First-principles data

Compound  Space group  System  Method  Remark  Maximum zone-center phonon frequency (no LO-TO splitting) [cm⁻¹]  lab value
Hf2ZnIn  P4/mmm, no. 123  -  DFT-PBEsol  without LO-TO splitting  191  -
SrHfO3  Cmcm, no. 63  -  DFT-PBEsol  without LO-TO splitting  810  -
InGaAl2N4  Pmm2  -  DFT-PBEsol  without LO-TO splitting  702  -
RhSn2  I4/mcm  +2% biaxial strain in the (001) plane, other dimensions held  HISS  without LO-TO splitting  233  -
Ba2SrMg2P4  C2/m  -  DFT-PBEsol  without LO-TO splitting  399  -
RuNiCu  P3m1, no. 156  -  DFT-PBEsol  without LO-TO splitting  276  -
AuMnO2  C2/m  on the lattice of AgMnO2  hybrid DFT (HSE06)  without LO-TO splitting  664  -
Zn4SnTe5  I4/mmm, no. 139  -  DFT-PBEsol  without LO-TO splitting  146  -
MoPd2  Immm, no. 71  -  DFT (r2SCAN)  without LO-TO splitting  213  -
CrNiIrPt  Pmmm, no. 47  -  HISS  doubtful; without LO-TO splitting  258  -
CaMn2P2  P21/m, no. 11  -  DFT-PBEsol  doubtful; without LO-TO splitting  413  -
Nb3Se  Pm-3n, no. 223  -  HSE03  without LO-TO splitting  292  -
rock-salt SnAs  Fm-3m  at 1 GPa  DFT-PBEsol  without LO-TO splitting  101  -
Ti4In3  P6/mmm, no. 191  -  DFT-PBEsol  without LO-TO splitting  276  -
ordered Ga0.5Al0.5Sb  R3m, no. 160  -  HSE12s  without LO-TO splitting  334  -
Lu2PdAg  P4/mmm, no. 123  -  HSE03  without LO-TO splitting  122  -
PtPd2  P-3m1, no. 164  +3% equibiaxial strain in (0001), other strain components zero  DFT-PBEsol  without LO-TO splitting  184  -
RbK3Na2As2  P3m1  -2% uniaxial strain along [11-20]  DFT-PBEsol  without LO-TO splitting  171  -
SiGe  P3m1  -  rVV10+SOC  without LO-TO splitting  393  Si0.5Ge0.5 (diamond-type random alloy, Fd-3m): highest zone-centre phonon 490 cm⁻¹ (film, 300 K, Raman scattering)
CdHg3ZnSe5  Imm2  -  Stillinger-Weber (force field)  without LO-TO splitting  301  -
BaSrCdMoO6  F-43m  on the lattice of BaSrZnMoO6  DFT-PBEsol  without LO-TO splitting  926  -
CuZnAs  P63mc, no. 186  -  DFT (LDA)  without LO-TO splitting  247  -
MgHg6Te7  R3m, no. 160  -  BEEF-vdW  without LO-TO splitting  247  -
Co2ZnGe2  P-3m1, no. 164  -  SevenNet-l3i5 (machine-learned potential)  without LO-TO splitting  315  -
CaSrSb  I4/mmm, no. 139  -  DFT (r2SCAN)  without LO-TO splitting  180  -
Sr2PtH4  I4/mmm, no. 139  (001)-plane biaxial strain: -2%  LDA+SOC  without LO-TO splitting  2000  -
Mg4Cd2Te3S3  P1, no. 1  -  DFT-PBEsol  without LO-TO splitting  344  -
BaRu2GeAs  I4mm, no. 107  -  PET-OMat-S (machine-learned potential)  without LO-TO splitting  269  -
Ba4CuZn  P4/mmm  -  hybrid DFT (HSE06)  without LO-TO splitting  103  -
CuZn2GaS4  I-4, no. 82  -  PET-OMAD-S (machine-learned potential)  without LO-TO splitting  352  -
VRu2  Immm, no. 71  +1.6% equibiaxial strain in (100), other strain components zero  MACE-MPA-0 (machine-learned potential)  without LO-TO splitting  154  -
W3Mn  Cmmm, no. 65  -  DFT-PBEsol  without LO-TO splitting  279  -